Calculated properties

formula  symmetry  system  method  remark  result  measured
InGaSe2Te  R3m, no. 160  -  PBE+D3(BJ)  -  cell volume per atom 24.6 Å3/atom  -
InAl6PAs6  Imm2, no. 44  -  PET-MAD-S 1.6 (machine-learned potential)  -  cell volume per atom 23.3 Å3/atom  -
silver chromium diselenide  R3m, no. 160  biaxial ε∥ = +1.5%, (11-20) plane  PET-OMat-S (machine-learned potential)  -  cell volume per atom 21.9 Å3/atom  unstrained AgCrSe2 (R3m): volume 20.66 Å³/atom (4 K, diffraction)
zinc indium sulfide  Fd-3m, no. 227  under uniaxial strain of +1.6% in the [111] direction  PET-OMAD-S (machine-learned potential)  -  total energy per atom referenced to zero strain 1.825 meV atom⁻¹; uniaxial stress (tension positive) 1.732 GPa  -
ordered Cd0.5Hg0.25Zn0.25Se  Cm, no. 8  biaxial ε∥ = -2%, (001) plane  GGA-PBE  -  a 14.00 Å; lattice parameter b 4.216 Å; lattice parameter c 7.613 Å; ρ 6.026 g/cm3; mean distance to the closest neighbouring atom 2.571 Å; minimum first-shell distance around Hg 2.687 Å  -
Fe2PtPd  P4/mmm, no. 123  FM state  GGA-PBE  -  a 2.719 Å; lattice parameter c 7.529 Å; ρ 12.33 g/cm3; mean distance to the closest neighbouring atom 2.690 Å  -
CoNiV4O12  C2, no. 5  -  PBE+U  -  cell volume per atom 14.0 Å3/atom  -
PdCuAuSn  F-43m  at 5 GPa  r²SCAN  -  near-Fermi-level density of states (DOS, window half-width ≈ 0.2 eV) 0.306 states/eV per atom; avg. Fermi velocity vF 10.91 10⁵ m/s  -
PbBrI  P3m1  -  GW (G₀W₀@LDA)  -  calculated minimum direct energy gap 3.438 eV  -
strontium titanate  R3m, no. 160  -  WC  -  cell volume per atom 11.9 Å3/atom  SrTiO3 (Pm-3m): volume 11.85 Å³/atom (diffraction)
alpha-beryllium chloride  Ibam, no. 72  biaxial ε∥ = +2%, (100) plane  MACE-MPA-0+D3(BJ) (machine-learned potential)  -  lowest optical phonon frequency at Γ (imaginary shown as negative) 64.18 cm⁻¹  -
iron diantimonide  I4/mcm, no. 140  under uniaxial strain of -0.5% in the [001] direction  MACE-MPA-0 (machine-learned potential)  -  total energy per atom referenced to zero strain 0.162 meV atom⁻¹; uniaxial stress (tension positive) -0.505 GPa  -
CaF2-type platinum dialuminide  -  biaxial ε∥ = +1%, (001) plane  DFT-LDA  -  calculated band gap Eg 0.00 eV  unstrained PtAl2 (Fm-3m): band gap 0 eV (a metal, no gap)
ZrTiSi2  Pmc21  -  PET-MAD-S 1.6 (machine-learned potential)  -  E_form -0.86 eV atom⁻¹  -
NaSrIn3P4  P-43m  -  MACE-MPA-0+D3(BJ) (machine-learned potential)  -  bulk elastic modulus 53 GPa  -
WMoN2  Pmm2  +4.5% biaxial strain in the (010) plane, other dimensions held  r²SCAN  -  calculated band gap Eg 0.00 eV  -
ScAl2N3  P3m1  -  LDA (VWN)  -  calculated minimum direct energy gap 2.985 eV  -
MnFe4Co3  Cmm2, no. 35  +1.5% biaxial strain in (001), no Poisson relaxation  GGA-PBE  -  calculated band gap Eg 0.00 eV  -
PtNiSi  F-43m, no. 216  biaxial ε∥ = +1.5%, (110) plane  GGA-PBEsol  -  near-Fermi-level density of states (DOS, window half-width ≈ 0.2 eV) 0.498 states/eV per atom; avg. Fermi velocity vF 5.712 10⁵ m/s; direction-averaged in-plane stress σip (positive for tension) 3.125 GPa  -
RuRhCo8  P3m1, no. 156  under uniaxial strain of -2% in the [11-20] direction  GGA-PBE  -  magnetization M 1.29 Bohr magnetons per atom  -
hafnium oxide  -  sheet  GGA-PBE  doubtful  EA 3.16 eV  -
lithium niobate  C2/m, no. 12  -  WC  doubtful: it includes the strain energy of another functional's geometry  energy relative to the R-3c phase 19.19 meV atom⁻¹  -
wurtzite gallium arsenide  P63mc, no. 186  under uniaxial strain of +3.6% in the [0001] direction  MS2  without LO-TO splitting  ω_max(Γ) 270 cm⁻¹  GaAs (P63mc): highest zone-centre phonon 267 cm⁻¹ (nanostructure, Raman scattering at room temperature)
TaW2Cr2  I4/mmm, no. 139  -  MACE-MPA-0 (machine-learned potential)  -  bulk elastic modulus 291 GPa  -
PdAuSn8  C222, no. 21  biaxial ε∥ = -1.5%, (001) plane  r²SCAN  -  near-Fermi-level density of states (DOS, window half-width ≈ 0.2 eV) 0.352 states/eV per atom; direction-averaged in-plane stress σip (positive for tension) -1.973 GPa  -
MgSnO2  P4mm  -  r2SCAN+D3(BJ)  -  E_form -1.96 eV atom⁻¹  -
ordered Zr0.5Ti0.5O2  P-4m2, no. 115  -  PW91  -  cell volume per atom 10.8 Å3/atom  -
ordered NbAs0.5P0.5  Pc, no. 7  -  r²SCAN  -  cell volume per atom 16.7 Å3/atom  -
Lu2CoO4  Pnma, no. 62  -  r²SCAN  -  largest on-site spin moment 2.580 Bohr magnetons  -
SnZn6SeTe6  Cm  -  HSE06@PBE  -  calculated minimum direct energy gap 1.002 eV  -
MoTaN2  P-6m2, no. 187  -  DFT-LDA  -  cell volume per atom 10.0 Å3/atom  -
Li4Na2HgPb  P4/mmm, no. 123  -  BLYP  -  bulk elastic modulus 23 GPa  -